CeRu3B2 (P6/mmm): calculated and measured properties

Band gap
- calculated, PBE: 0.00 eV
- calculated, r2SCAN: 0.00 eV
- lab: 0 eV (a metal, no gap)

Volume
- calculated, PBE: 13.31 Å³/atom
- calculated, r2SCAN: 13.14 Å³/atom
- lab: 13.19 Å³/atom (diffraction)

Debye temperature
- calculated, r2SCAN: 475 K
- lab: 251.9 K (calorimetric, T^3 term of low-temperature specific heat)